Calculated properties

With PBE, we obtain for rubidium hexaiodostannate in Fm-3m (+2.4% biaxial strain in the (001) plane, other dimensions held) an average nearest-neighbor distance ⟨dNN⟩ of 3.208 Å, a shortest I nearest-neighbour distance of 2.904 Å and a maximum first-shell I–neighbour separation r_max of 2.915 Å.
With vdW-DF-cx, we obtain for ordered Hf₀.₅Ti₀.₅O₂ in I-4m2 (at 5 GPa) (remark: without LO-TO splitting) a highest-frequency Γ mode without LO–TO splitting of 711 cm⁻¹.
Calculations on Ag2HgI4 in I-4 with PET-OMat-S (machine-learned potential) yield an atomic volume of 40.1 A^3/atom. Measurements on Ag2HgI4 (I-4) find a volume of 36.01 Å³/atom (diffraction).
Calculations on a sheet of SnSiS2Se2 (+1.5% biaxial strain in its plane) with PBEsol (remark: doubtful) yield an ionization energy of 6.11 eV.
Calculations on a sheet of PbO (+1.5% biaxial strain in its plane) with WC yield an ionization energy of 4.63 eV.
Calculations on GeO₆SiTi in P2 (-3.6% uniaxial strain along [001], other dimensions held) with r2SCAN (remark: doubtful) yield a strain energy of 10.10 meV atom⁻¹.
Calculations on thorium dodecaboride in Fm-3m (at 5 GPa) with vdW-DF-cx yield a density of states N(E) averaged over approximately EF ± 0.4 eV of 0.128 states/eV per atom.
Calculations on Hg3SSe2 in I-4m2 with PBE yield an atomic volume of 29.7 A^3/atom.
Calculations on Ba₂BiNbO₆ in P4/mmm (at 10 GPa) with r²SCAN+D3(BJ)-ATM yield a density of states N(E) averaged over approximately EF ± 0.2 eV of 0.132 states/eV per atom.
With PBE, we obtain for Cr2WMoN4 in P3m1 (-3% biaxial strain in the (0001) plane) a lattice parameter a of 2.715 Å, a c lattice constant of 11.06 Å, a mass density of 10.34 g/cm3, an average nearest-neighbor distance ⟨dNN⟩ of 2.064 Å, a shortest W nearest-neighbour distance of 2.104 Å and a maximum first-shell W–neighbour separation r_max of 2.108 Å.
With PET-OMat-S (machine-learned potential), we obtain for As₂OSi₂ in Cmc2₁ an atomic volume of 20.9 A^3/atom.
Calculations on iron palladium in R-3m with PBE yield an atomic volume of 13.9 A^3/atom.